* ZrV2N3 (I4/mmm), at the lattice parameters of ZrTi2N3: PBE average DOS within approximately ±0.2 eV of the Fermi level 0.722 states/eV per atom
* SnSiGe2 (R3m), uniaxial [0001] strain of +1.6%: PBE theoretical band gap 0.00 eV
* Sn5CdO6 (Pmm2), at the lattice parameters of Sn5ZnO6: optB88-vdW average DOS within approximately ±0.4 eV of the Fermi level 0.124 states/eV per atom
* CdZnO2 (P4/nmm): rev-vdW-DF2 mass per unit volume 6.079 g/cm3, avg. NN distance rNN 2.138 angstrom, unit cell dimension a 4.095 angstrom, unit cell dimension c 6.834 angstrom, ⟨dNN⟩ (Cd site, 4-fold coordination) 2.194 angstrom
* L21 LuCu2In, applied [110]–[001] shear of +0.75%: PBEsol avg. NN distance rNN 2.779 angstrom, distance from indium to the closest atom in its first coordination shell 2.776 angstrom, d_max from In to its first coordination shell 2.806 angstrom
* SbB7N8 (Cmm2): SevenNet-0 (machine-learned potential) (remark: doubtful: it includes the strain energy of another functional's geometry) heat of formation -0.67 eV atom⁻¹
* Fe2PCl (P4mm), +1% uniaxial strain along [110]: r2SCAN+rVV10 net spin moment 1.31 μ_B/atom
* Zn3Ga2O6 (R3m), applied [11-20]–[1-100] shear of +1.5%: MACE-MPA-0 (machine-learned potential) strain energy Es 0.294 meV/atom, shear component of the stress tensor 0.542 GPa
* delafossite AuAlO2 (R-3m): SevenNet-0 (machine-learned potential) mean atomic volume 11.5 Å^3/atom
* MgZn3S4 (Pm-3m): PBE mass per unit volume 4.269 g/cm3, avg. NN distance rNN 2.569 angstrom, unit cell dimension a 5.138 angstrom, ⟨dNN⟩ (S site, 6-fold coordination) 2.569 angstrom
* W3GeSi5 (Fmm2), uniaxial [001] strain of -3%: r2SCAN d_max from Si to its first coordination shell 2.660 angstrom, strain averaged over the two transverse directions 0.540 %
* BaSr2Ru3O9 (Cmmm), under biaxial strain of -3% in the (100) plane: PBE (remark: doubtful) net spin moment 0.31 μ_B/atom
* TiTa (Pmm2): BLYP theoretical band gap 0.00 eV
* Al2NP (P3m1): r2SCAN mean atomic volume 14.9 Å^3/atom
* mercury (P6/mmm), uniaxial [0001] strain of -1.6%: LDA average vF 10.58 10⁵ m/s
* Nb4Co2B (Fd-3m): PBE unit cell dimension a 11.81 angstrom
* WMo3S2Se6 (Cm), under biaxial strain of -1.5% in the (100) plane: PBE+D3(BJ) (remark: doubtful) electron effective mass m* 0.48 mₑ
* CsCl-type SiRu (Pm-3m): PBE (remark: without LO-TO splitting) top zone-centre optical mode 220 cm^-1
* Hf2IrNi (P4/mmm): MACE-MPA-0 (machine-learned potential) Voigt–Reuss–Hill shear modulus 28.93 GPa, E_VRH 81.87 GPa, c11 173.1 GPa, c12 146.6 GPa, c13 155.4 GPa, c33 188.8 GPa
* C15 MgZn2 (Fd-3m), started as R32: PBE (remark: doubtful: it includes the strain energy of another functional's geometry) heat of formation -0.13 eV atom⁻¹; vs measured: MgZn2 (P63/mmc): formation enthalpy = -32.7 kJ/mol, or -0.113 eV/atom (298 K, tin solution calorimetry)
* antiperovskite Sr3SnO: PBEsol unit cell dimension a 5.092 angstrom, mass per unit volume 5.001 g/cm3, avg. NN distance rNN 2.757 angstrom; vs measured: a = 5.12 Å (perovskite type, X-ray diffraction), density = 4.78 g/cm³ (perovskite type)
* In3GaSe3S (P3m1), under biaxial strain of -1.2% in the (0001) plane: PET-OMat-S+D3(BJ) (machine-learned potential) mean atomic volume 26.9 Å^3/atom
* Ga5N2P2As (R3m), +1% uniaxial strain along [0001]: PET-MAD-S 1.6 (machine-learned potential) mean atomic volume 17.1 Å^3/atom
* Cd3Se2Te (P3m1): PBE0@PBE theoretical direct band gap 1.565 eV